formula, symmetry, case, theory, remark, result, experimental value
ZrTiO4, P2/c, "(001) surface, 10.2 Å film", rigid-ion Morse (force field), -, surface energy 1.44 J/m^2, -
YPO₄ (yttrium phosphate), -, "(100)-oriented film, approx. thickness 10 Å, Se instead of the outermost O", WC, -, computed smallest direct gap 1.887 eV, -
Sn₂Ge₄SeSTe₄, No. 6, -, PBE, -, density 5.676 g/cm^3; mean distance to the closest neighbouring atom 2.816 Å; average bond length from Se to its 6 closest atoms 2.989 Å; average bond length from S to its 6 closest atoms 2.956 Å, -
M'-YTaO4, P2/c, "(010) surface, 16.6 Å film", HSE06@PBE, -, computed VBM–CBM gap 5.98 eV, "YTaO4 (P2/c): optical gap 5.1 eV (at an unstated temperature, from absorption and luminescence, on a powder)"
Cd₃In, No. 71, "(010) surface, slab thickness = 8.3 Å", PBEsol, -, mean distance to the closest neighbouring atom 2.910 Å; film thickness (nucleus to nucleus) 5.742 Å; shortest interatomic distance 2.910 Å, -
ThGeSe, I4/mmm, -, PBEsol, -, bulk modulus 99 GPa, -
Li3Ga2, R-3m, "(10-11) surface, 10.9 Å film", r²SCAN+D3(BJ), -, average DOS within approximately ±0.2 eV of the Fermi level 0.248 states/eV per atom, -
1T-zirconium ditelluride, -, "Bi on the Te site (Bi_Te), 1 in every 18 substituted", r²SCAN+D3(BJ), -, a 3.976 Å; c lattice constant 6.684 Å; average nearest-neighbor distance at the 3-coordinate dopant site 2.992 Å; relative change in volume per atom -0.965 %, -
Li₃AuH₄O₄, No. 8, -, PBE+D3(BJ), -, enthalpy of formation -1.30 eV/atom, -
ZnInGaTe4, I-4, -, PBE, doubtful, "mean electronic dielectric constant ε_∞ 10.56; n_avg (long-wavelength limit, mean over directions) 3.249", -
rock salt cesium chloride, No. 225, "(110) surface, slab thickness = 14.6 Å", PW91, -, computed VBM–CBM gap 4.33 eV, bulk CsCl (Pm-3m): band gap 8.3 eV
NbSbO₅, No. 9, "neutral missing Nb atom (v_Nb), calculated in a cell of 28 atoms", BLYP, -, computed largest spacing between adjacent energy levels near the Fermi level 0.395 eV; computed HOMO-LUMO energy gap ΔE_HL 0.272 eV, -